Crystal & Symmetry & System & Theory & Remark & Result & experiment \\
\hline
Sc$_{3}$AlN$_{4}$ & Pm$\bar{3}$m, cubic & - & DFT-PBEsol & - & theoretical maximum gap around the Fermi energy 0.291 eV; theoretical gap between the highest occupied and lowest unoccupied levels 0.291 eV & - \\
alpha-tin monosulfide & - & Ga-for-Sn substitution, Ga doping level: 12.5% & rev-vdW-DF2 & - & theoretical maximum gap around the Fermi energy 0.357 eV; theoretical gap between the highest occupied and lowest unoccupied levels 0.000 eV & undoped SnS (herzenbergite, Pnma): band gap = 1.1 eV (indirect) \\
Cs$_{2}$AgCrCl$_{6}$ & P$\bar{3}$m1, trigonal & neutral Cl vacancy, supercell of 30 atoms & DFT-HSE06 & doubtful & theoretical maximum gap around the Fermi energy 2.391 eV & - \\
InGaAl4As6 & P2 & neutral In self-interstitial (In_i), 24-atom cell & DFT-PBEsol & - & theoretical maximum gap around the Fermi energy 0.398 eV; theoretical gap between the highest occupied and lowest unoccupied levels 0.000 eV & - \\
TiSnS$_{4}$ & P$\bar{3}$m1, trigonal & - & TPSS & - & theoretical maximum gap around the Fermi energy 0.323 eV; theoretical gap between the highest occupied and lowest unoccupied levels 0.323 eV & - \\
WMoS$_{2}$Se$_{2}$ & P$\bar{6}$m2, hexagonal & Te-for-Se substitution, substituted fraction x = 1/8 & GFN1-xTB (tight binding) & doubtful: it relaxed to a cell whose proportions differ from the given one's by over 8% & theoretical maximum gap around the Fermi energy 0.575 eV; theoretical gap between the highest occupied and lowest unoccupied levels 0.575 eV & WMoS2Se2 (alloy, P63/mmc): optical gap = 1.74 eV (nanostructure, UV-Vis absorbance) \\
GaTe & - & neutral Te vacancy in a sheet, under +2.4% of biaxial strain in its plane, 36-atom cell & DFT (LDA) & - & theoretical maximum gap around the Fermi energy 0.345 eV; theoretical gap between the highest occupied and lowest unoccupied levels 0.345 eV & - \\
WMoS$_{2}$Te$_{2}$ & P3m1, trigonal & - & PBE0 & - & theoretical maximum gap around the Fermi energy 1.552 eV; theoretical gap between the highest occupied and lowest unoccupied levels 1.552 eV & - \\
MoRe2Se4 & P1 & - & DFT-HSE06 & - & theoretical maximum gap around the Fermi energy 1.709 eV; theoretical gap between the highest occupied and lowest unoccupied levels 1.709 eV & - \\
Mg4H2O5 & P-3m1 & - & PBE+D3(BJ) & - & theoretical maximum gap around the Fermi energy 4.471 eV; theoretical gap between the highest occupied and lowest unoccupied levels 4.471 eV & - \\
In2Ga2Se3Te & P3m1 & - & r²SCAN+D3(BJ) & - & theoretical maximum gap around the Fermi energy 0.662 eV; theoretical gap between the highest occupied and lowest unoccupied levels 0.662 eV & - \\
α-quartz silica & - & - & PBE+D3(BJ) & - & theoretical maximum gap around the Fermi energy 5.878 eV; theoretical gap between the highest occupied and lowest unoccupied levels 5.878 eV & band gap = 8.9 eV (α-quartz) \\